DFT results

Compound; Space group; Case; Functional; Remark; Result; expt.
Ti2SnS6; P-3m1; -; rVV10; -; "Hill shear modulus 23.99 GPa; Young's modulus (Voigt–Reuss–Hill average) 60.06 GPa; elastic stiffness constant C11 133.1 GPa; elastic stiffness constant C12 31.86 GPa; elastic stiffness constant C13 13.67 GPa"; -
corundum-type vanadium(III) oxide; R-3c, #167; +0.8% uniaxial strain along [0001]; r2SCAN+rVV10; -; "D(E) averaged from about 0.2 eV below to about 0.2 eV above E_F 0.506 states/eV per atom; spin polarization P close to the Fermi level 100 %; largest on-site spin moment 1.658 Bohr magnetons"; unstrained V2O3 (R-3c): ordered moment = 1.2 μB (for V)
TaV2Ru; F-43m, #216; -; PET-OMat-S (machine-learned potential); -; formation energy from the elements -0.24 eV/atom; -
half-Heusler ScPdSb; -; -; r2SCAN; -; average volume per atom 21.3 Å³ per atom; -
MgHfRuAu; F-43m, #216; -; r2SCAN; -; formation energy from the elements -0.45 eV/atom; -
wurtzite CdS; P63mc; +1.5% uniaxial strain along [1-100], other dimensions held; SCAN0; -; computed electronic band gap 2.96 eV; unstrained CdS (greenockite, P63mc): band gap = 2.4 eV
ordered Cs0.5Rb0.5CdP; P4mm, #99; +0.8% biaxial strain in the (001) plane; PBEsol; -; "total energy per atom referenced to zero strain 0.676 meV/atom; average in-plane stress (σ_xx + σ_yy)/2 (tensile > 0) 0.489 GPa"; -
Ga2SeTe2; Cc, #9; -1% biaxial strain in the (010) plane; HSE06; -; computed electronic band gap 1.94 eV; unstrained Ga2SeTe2 (defect zincblende, vacancies without long-range order, F-43m): band gap = 1.27 eV (optical transmission and reflectance)
Ca2ScNbO6; Fm-3m, #225; -; PBEsol; -; largest normal-mode wavenumber at the simulation cell's Brillouin-zone center 890.8 cm⁻¹; -
Pd3In; Pm-3m; -; HSE06; doubtful; mean Fermi speed 5.229 10⁵ m/s; -
HfMn3P2; I4mm, #107; on the lattice of HfTi3P2; PBEsol; without LO-TO splitting; highest phonon wavenumber at q = 0 (without LO–TO splitting) 325 cm⁻¹; -
BaAu2Ni; R-3m, #166; -; HSE06; -; "D(E) averaged from about 0.2 eV below to about 0.2 eV above E_F 0.444 states/eV per atom; mean Fermi speed 6.380 10⁵ m/s"; -